Computed values

Within MACE-MPA-0+D3(BJ) (machine-learned potential), trigonal CaBaSb$_{4}$O$_{12}$ [P$\bar{3}$1m] ((0001)-plane biaxial strain: -1.6%) is found to have a volume of 14 Å³/atom.
Within PET-MAD-S 1.6 (machine-learned potential), half-Heusler SnPdHf [F$\bar{4}$3m] is found to have a bulk modulus of 124 GPa.
Within DFT (PBE), triclinic WTi$_{3}$O$_{8}$ [P1] is found to have a calculated band gap of 0.0 eV.
Within GFN1-xTB (tight binding), wurtzite GaP [P63mc] is found to have a volume of 23 Å³/atom. In the lab, GaP (F-43m) shows a volume of 20.24 Å³/atom (diffraction).
cubic CuLi$_{2}$Sb [F$\bar{4}$3m] was studied in r2SCAN meta-GGA, where its lowest optical phonon at the zone centre (negative if imaginary) equals 127.3 cm⁻¹.
Within PBE+D3, rhombohedral perovskite AlLaO$_{3}$ is found to have a volume of 11 Å³/atom. Experimentally, it has a volume of 10.85 Å³/atom (diffraction).
monoclinic Ge$_{6}$SSe$_{3}$Te$_{2}$ [Cm] was studied in MACE-MPA-0 (machine-learned potential) (remark: without LO-TO splitting), where its highest zone-center phonon equals 226 cm-1.
orthorhombic ZnMgSe$_{2}$ [Pmn2$_{1}$] was studied in WC, where its calculated smallest direct gap equals 1.887 eV.